Calculated properties

Task: estimate the r2SCAN meta-GGA result for MgBeSi2As4 (I-4).
Answer: volume per atom 21 Å3/atom

Q: What does HSE06 hybrid DFT give for Li3Hf2Zr2Ni4In3Pb (Cm)?
A: The volume per atom is 16 Å3/atom.

Task: estimate the r2SCAN meta-GGA result for Fe3Cu3Zn2 (P4/mmm).
Answer: volume per atom 12 Å3/atom

Task: estimate the r2SCAN meta-GGA result for TiCu3 (Pmmn).
Answer: volume per atom 13 Å3/atom

Task: estimate the r2SCAN meta-GGA result for PdH (R3m).
Answer: volume per atom 9 Å3/atom
Measurements on PdH (Fm-3m) find a volume of 8.52 Å³/atom (diffraction).

Q: What does r2SCAN meta-GGA give for Co2Si (Fm-3m)?
A: The volume per atom is 12 Å3/atom.
As measured, Co2Si (Pnma) has a volume of 10.89 Å³/atom (diffraction).

Q: What does r2SCAN meta-GGA give for Li2PdPtBe4 (P4/mmm)?
A: The volume per atom is 11 Å3/atom.

Task: estimate the HSE06 hybrid DFT result for ordered Ga0.2Al0.8N (R3m).
Answer: volume per atom 11 Å3/atom

Q: What does r2SCAN+U give for Ca5CuO6 (C2/m)?
A: The volume per atom is 13 Å3/atom.

Task: estimate the HSE06 hybrid DFT result for ordered CdSe0.25S0.75 (P-43m).
Answer: volume per atom 26 Å3/atom

Q: What does PBE0 give for Sr(N3)F (P-6m2)?
A: The volume per atom is 17 Å3/atom.

Q: What does HSE06 hybrid DFT give for MgAlAsSe (R3m)?
A: The volume per atom is 25 Å3/atom.

Q: What does HSE06 hybrid DFT give for CsMgAlP2 (Cccm)?
A: The volume per atom is 26 Å3/atom.

Q: What does r2SCAN meta-GGA give for Li3Rh (P63/mmc)?
A: The volume per atom is 15 Å3/atom.

Task: estimate the r2SCAN+rVV10 result for ZrSiTe (P4/nmm).
Answer: volume per atom 22 Å3/atom
Measurements on ZrSiTe (P4/nmm) find a volume of 21.66 Å³/atom (295 K, diffraction).

Q: What does r2SCAN meta-GGA give for HfZr2N (Cmc2_1)?
A: The volume per atom is 18 Å3/atom.

Task: estimate the r2SCAN meta-GGA result for TaVIr2Ge2 (P-4m2).
Answer: volume per atom 17 Å3/atom

Q: What does r2SCAN+rVV10 give for PtTe4 (P4/m)?
A: The volume per atom is 28 Å3/atom.

Q: What does r2SCAN meta-GGA give for AgScHfO4 (Pnma)?
A: The volume per atom is 12 Å3/atom.

Task: estimate the r2SCAN meta-GGA result for Zn4Ga5Al3O16 (R3m).
Answer: volume per atom 10 Å3/atom

Q: What does r2SCAN meta-GGA give for Na4BeN2 (R-3m)?
A: The volume per atom is 15 Å3/atom.

Q: What does HSE06 hybrid DFT give for SiSe (P6_3mc)?
A: The volume per atom is 33 Å3/atom.

Task: estimate the r2SCAN meta-GGA result for YNi2Cu2Zn (Cmmm).
Answer: volume per atom 14 Å3/atom

Task: estimate the r2SCAN meta-GGA result for BeSc2Se4 (Pnma).
Answer: volume per atom 23 Å3/atom